Compound; Space group; Case; lab value; Method; Remark; Result
Cd4HgZnS6; #8; pressure: 1 GPa; -; PBE; -; "a-axis lattice constant 18.00 Å; lattice parameter b 4.110 Å; lattice parameter c 8.244 Å; mass density 5.081 g cm⁻³; mean nearest-neighbour distance 2.485 Å; shortest Hg–neighbor distance in the first coordination shell 2.561 Å"
BaCaZr2O6; #225; -; -; r²SCAN; -; "a-axis lattice constant 8.321 Å; mass density 5.255 g cm⁻³; mean nearest-neighbour distance 2.253 Å"
Si3GeO8; #71; -; -; PBE; -; E_form -2.35 eV atom⁻¹
tetragonal PbTiO3; P4mm; -; -; HSE06; -; calculated energy gap 2.90 eV
Sr2Pd2In; #15; under uniaxial strain of +1.6% in the [001] direction; unstrained Sr2Pd2In (C2/c): volume = 25.54 Å³/atom (diffraction); PBE; -; cell volume per atom 26.5 Å³/atom
double perovskite Cs2CuBiCl6; #225; pressure: 8 GPa; -; SevenNet-l3i5 (machine-learned potential); -; cell volume per atom 25.1 Å³/atom
PtNi5Si3; #38; +2.4% equibiaxial strain in (001), other strain components zero; -; PBE; -; electronic density of states near the Fermi level (within about 0.2 eV) 0.280 states/eV per atom
HfSiC2; P-6m2; -; -; LDA; -; cell volume per atom 12.6 Å³/atom
Ru4GeSi3; #146; -; -; LDA; doubtful: it includes the strain energy of another functional's geometry; E_form -0.56 eV atom⁻¹
Y2InGaO6; #187; -; -; PBEsol; -; orientationally averaged effective hole mass (harmonic average) 1.150 m0
HfZr3S8; #121; pressure: 0.5 GPa; -; PBE; -; electron band mass 0.28 m0
Zn4S3Se; P3m1; -; -; HSE06@PBE; -; calculated lowest direct bandgap 2.774 eV
In2CO; #156; -; -; SevenNet-0 (machine-learned potential); -; "modulus of rigidity (Hill average) 36.48 GPa; isotropic Young's modulus in the Voigt–Reuss–Hill (VRH) scheme 98.42 GPa; elastic stiffness coefficient c11 170.4 GPa; elastic stiffness coefficient c12 103.0 GPa; elastic stiffness coefficient c13 73.45 GPa; elastic stiffness coefficient c33 147.3 GPa"
HfZrO4; -; freestanding sheet, uniaxially strained in-plane by +2%, normal to a shortest lattice vector, remaining dimensions unchanged; -; PW91; -; calculated energy gap 4.40 eV
wurtzite SiGe; -; under uniaxial strain of +1% in the [1-100] direction; -; PW91; -; "E(ε) − E(0) 0.983 meV atom⁻¹; σ_uniaxial (tensile > 0) 1.432 GPa"
Ti6CN5; #12; (100) biaxial strain, ε = -1%; -; MACE-MPA-0 (machine-learned potential); -; cell volume per atom 9.4 Å³/atom